Computed values

compound & symmetry & system & method & remark & result & expt. \\
\hline
CdLi6Cl8 & Fm-3m & - & PBE & - & VRH shear modulus G 15.78 GPa; Young's modulus (Voigt–Reuss–Hill average) 39.85 GPa; elastic stiffness c11 42.61 GPa; elastic stiffness c12 20.74 GPa; elastic stiffness c44 20.17 GPa; maximum zone-centre vibrational frequency of the computational cell 375.1 cm-1 & - \\
PtZnSn2 & P-3m1 & (11-20) surface, 6.6 Å film & PBE & doubtful & DOS within ~0.2 eV of EF 0.609 states/eV per atom & - \\
Ga3AlO6 & Cm & neutral O interstitial, 30-atom cell, from the pure elements & r2SCAN+D3(BJ) & doubtful: it includes the strain energy of another functional's geometry & ΔEf 2.12 eV & - \\
hcp Zn & P6_3/mmc & (0001) face, 7.4 Å slab & PBE+D3(BJ) & - & DOS within ~0.2 eV of EF 0.228 states/eV per atom & - \\
α-quartz SiO2 & P3221 & - & r²SCAN & - & V/N 12.7 Å^3/atom & volume 12.58 Å³/atom (298 K, diffraction) \\
B2 RuAl & Pm-3m & (110) surface, 4.2 Å film & PBE & - & surface formation energy 2.37 J m-2 & - \\
TiMo & Cmmm & (100) surface, 6.3 Å film & PBE & - & surface formation energy 2.51 J m-2 & - \\
Al4CoIr & P4/mmm & neutral point defect V_Ir, supercell of 24 atoms & PBE & - & DOS within ~0.4 eV of EF 0.426 states/eV per atom & - \\
MoSTe & R3m & sheet, 2 layers & r2SCAN+D3(BJ) & - & avg. NN distance rNN 2.520 angstrom; separation of the outermost nuclei along the surface normal 10.02 angstrom; average spacing between neighboring layers 6.662 angstrom & - \\
Fe & Fm-3m & (110) face, 7.2 Å slab & PBE & doubtful & DOS within ~0.2 eV of EF 1.910 states/eV per atom & - \\
Pb2TeS & P4/mmm & (110) face, 6.3 Å slab & rev-vdW-DF2 & - & theoretical min. direct gap 0.867 eV & - \\
Sb2SeTe2 & R3m & - & PET-OMat-S+D3(BJ) (machine-learned potential) & - & V/N 29.8 Å^3/atom & Sb2SeTe2 (R-3m): volume 30.32 Å³/atom (302 K, diffraction) \\
MoWSi4 & - & slab model of the (010) surface, ~8 Å thick ({001} of the parent tetragonal lattice), outermost Si replaced by Al & PBEsol & doubtful & DOS within ~0.2 eV of EF 0.772 states/eV per atom & - \\
VSn2 & Fddd & - & PBEsol & - & V/N 20.6 Å^3/atom & volume 20.24 Å³/atom (diffraction) \\
rutile VO2 & P4_2/mnm & (100) face, 9.1 Å slab & PBEsol & - & surface formation energy 0.71 J m-2 & - \\
HfCo2Si2 & I4/mmm & (100) face, 5.5 Å slab & PBEsol & - & avg. NN distance rNN 2.309 angstrom; slab thickness d between the centres of the outermost atoms 3.999 angstrom; smallest interatomic separation 2.155 angstrom & - \\
AlGaN2 & P3m1 & neutral point defect V_Ga, supercell of 36 atoms & PBEsol & doubtful: the moment doesn't fit the electron count, so bands are partly filled on this k-mesh & net spin magnetic moment per cell 2.119 μB; maximum local spin moment 0.396 μB & - \\
SiGe & R3m & P substituting for Si (next to 1 Ge and 3 Si), under +0.5% of biaxial strain in the (0001) plane ({111} on the underlying cubic axes), 6.25% P & PBEsol & - & a-axis lattice constant 7.875 angstrom; c-axis lattice parameter 9.525 angstrom; avg. dopant–NN distance (4 neighbors) 2.363 angstrom; relative variation of the volume per atom -0.612 % & - \\
ZnSiPAs & R3m & (11-20) face, 5.7 Å slab & WC & - & work function φ 5.26 eV & - \\
AlGaO3 & R3c & - & PBEsol & - & a-axis lattice constant 4.890 angstrom; c-axis lattice parameter 13.20 angstrom; ρ 5.273 g/cm3; avg. NN distance rNN 1.885 angstrom; average distance between Al and its 6 nearest neighbours 1.923 angstrom & - \\
NbSiC2 & - & slab model of the (11-20) surface, roughly 8 Å in thickness, outermost Nb sites occupied by Ta & r²SCAN & - & N(EF) 0.249 states/eV per atom & - \\
Bi2Br5Cl & - & sheet & LAK & doubtful & EA 4.21 eV & - \\
Si5C & C2/m & neutral point defect V_Si (site 3 of 5), supercell of 24 atoms & PBE & - & largest displacement magnitude among host-lattice atoms 0.354 angstrom & - \\
Al4PAs3 & Cm & (010) face, 8.0 Å slab & HSE06@PBE & - & theoretical VBM–CBM gap 1.91 eV & - \\